Computed values

At the r²SCAN level, a neutral missing Hf atom (v_Hf) in SnHf₂GeO₈ [C2/m] (36-site supercell) shows a theoretical widest gap near the Fermi level of 2.042 eV and a theoretical gap between filled and empty levels of 0.632 eV.
Experiment gives undoped Li2O (Fm-3m) a band gap of 8.0 eV (single crystal). According to MS-B86bl, Cr at the Li position (Cr_Li) in Li₂O [Fm-3m] (sublattice concentration 1/32) has a theoretical widest gap near the Fermi level of 2.627 eV and a theoretical gap between filled and empty levels of 1.647 eV.
According to GGA-PBEsol, a neutral missing Cu atom (v_Cu) in GaCuPdO₄ [Imma] (28-site supercell) has a theoretical widest gap near the Fermi level of 0.260 eV and a theoretical gap between filled and empty levels of 0.000 eV.
At the r²SCAN+rVV10 level, Se at the O position (Se_O) (next to 1 Bi and 2 Mg) in Bi₂MgO₄ [C2/m] (sublattice concentration 1/16) shows a theoretical widest gap near the Fermi level of 1.892 eV and a theoretical gap between filled and empty levels of 1.892 eV.
In the lab, Al2GaN3 (alloy, P63mc) shows a band gap of 4.87 eV (film, optical transmittance and reflectance). At the HSE level, Al₂GaN₃ [P31m] shows a theoretical widest gap near the Fermi level of 4.774 eV and a theoretical gap between filled and empty levels of 4.774 eV.
According to evGW@r²SCAN, AlGa₄In₃As₈ [Amm2] has a theoretical widest gap near the Fermi level of 1.039 eV and a theoretical gap between filled and empty levels of 1.039 eV.
In experiments on ZnCu2GeS4 (I-4), the band gap is 2.25 eV (single crystal, spectroscopic ellipsometry at room temperature). At the HSE level, kesterite-type ZnCu₂GeS₄ shows a theoretical widest gap near the Fermi level of 1.913 eV and a theoretical gap between filled and empty levels of 1.913 eV.
At the HSE level, neutral Rh on the Cu site (Rh_Cu) in RhCuF₆ [R-3] (32-site supercell) shows a theoretical widest gap near the Fermi level of 2.001 eV, a theoretical gap between filled and empty levels of 0.874 eV, a net spin moment of the cell of 6 μB and a largest spin moment on one atom of 1.106 μB.
At the r²SCAN level, N at the O position (N_O) (site 2 of 7) in CdBaP₂O₇ [P-1] (sublattice concentration 1/28) (remark: doubtful) shows a theoretical widest gap near the Fermi level of 2.809 eV.
At the HSE level, neutral Al on the P site (Al_P) (next to 4 Al) in Al₃In₂P₂As₃ [Imm2] (30-site supercell) shows a theoretical widest gap near the Fermi level of 0.862 eV and a theoretical gap between filled and empty levels of 0.000 eV.
Experiment gives undoped Ta2MgO6 (P42/mnm) a band gap of 4.28 eV (absorption edge in optical transmission). At the AM05 level, Br at the O position (Br_O) (site 2 of 2) in Ta₂MgO₆ [P4₂/mnm] (sublattice concentration 1/24) shows a theoretical widest gap near the Fermi level of 2.698 eV and a theoretical gap between filled and empty levels of 0.000 eV.
According to TASK, Y₂CI₂ [R-3m] has a theoretical widest gap near the Fermi level of 1.304 eV and a theoretical gap between filled and empty levels of 1.304 eV.
At the HSE level, Au at the Nb position (Au_Nb) in palmierite-type Nb₂Ba₃O₈ (sublattice concentration 1/4) (remark: doubtful: the moment doesn't fit the electron count, so bands are partly filled on this k-mesh) shows a theoretical widest gap near the Fermi level of 2.695 eV, a theoretical gap between filled and empty levels of 0.000 eV, a net spin moment of the cell of 1.5 μB and a largest spin moment on one atom of 0.514 μB.
According to HSE12, P at the O position (P_O) (site 2 of 2) in Bi₂ScLaO₆ [R3] (sublattice concentration 1/24) (remark: doubtful) has a theoretical widest gap near the Fermi level of 1.646 eV.
According to HLE16, ScAg2ZnF7 [Imm2] has a theoretical widest gap near the Fermi level of 4.955 eV and a theoretical gap between filled and empty levels of 4.955 eV.
At the r²SCAN+D3(BJ) level, Se at the Sb position (Se_Sb) in AgK₂Sb [Cmcm] (x_Se = 12.5%) shows a theoretical widest gap near the Fermi level of 1.342 eV and a theoretical gap between filled and empty levels of 0.000 eV.